DFT results

Compound, Symmetry, Case, Functional, Remark, Result, experimental value
HfZrSi2, P21/m, "(010) surface, 7.6 Å film", WC, -, density of states within about 0.2 eV of the Fermi level 0.474 states/eV per atom, -
NbS2, P63mc, "sheet, 1 layer", DFT-PBEsol, -, density of states within about 0.2 eV of the Fermi level 0.598 states/eV per atom, -
ordered Sn0.25Si0.75(11-20) surface, No. 156, "d_slab = 10.0 Å, hydrogen termination", DFT-PBEsol, -, calculated band gap 1.1 eV, -
L12 Ti3Al, Pm-3m, -, DFT-PBEsol, -, volume 16 Å³ per atom, "Ti3Al (P63/mmc): volume = 16.72 Å³/atom (300 K, diffraction)"
MgZn5O6, Cm, "neutral Zn vacancy (site 2 of 5), 36-atom cell, from the pure elements", BLYP, doubtful: it includes the strain energy of another functional's geometry, defect formation energy 5.4 eV, -
WMo3S6Se2, No. 187, "neutral S-site vacancy (V_S) (site 2 of 3), 36-site supercell, all Δμ = 0 relative to the elemental phases", MACE-MPA-0+D3(BJ) (machine-learned potential), -, defect formation energy 3.0 eV, -
CdSb-type ZnSb, -, "Te-on-Sb substitution (Te_Sb), site fraction 1/16", PET-OMat-S (machine-learned potential), -, substitution energy -0.3 eV, -
TiO2(001) surface, No. 62, slab thickness = 13.5 Å, Buckingham (force field), -, surface energy 0.7 J/m², "TiO2 (rutile, P42/mnm): mean surface energy = 2.2 J/m² (calorimetry)"
RhAl3(110) surface, No. 123, slab thickness = 10.1 Å, DFT-r2SCAN, -, calculated band gap 0.0 eV, -
Li3PSe4, No. 121, -, RPBE+D3, -, hole mass (harmonic mean over directions) 1.077 m_e, -
TiTaCN, R3m, "(11-20) surface, 7.7 Å film", DFT-PBEsol, -, mean distance to the nearest neighbour 2.069 Å; distance between the film's outermost nuclei 6.201 Å; shortest distance between two atoms 1.995 Å, -
ordered AlP0.2As0.8, No. 82, "neutral Al-site vacancy (V_Al) (next to 4 As), 30-site supercell, all Δμ = 0 relative to the elemental phases", DFT (LDA), doubtful: it includes the strain energy of another functional's geometry, defect formation energy 4.6 eV, -